## orthorhombic ZnErCsTe3 (#63)
AM05 results
V/N: 35.7 Å³ per atom
measured: volume 35.01 Å³/atom (153 K, diffraction)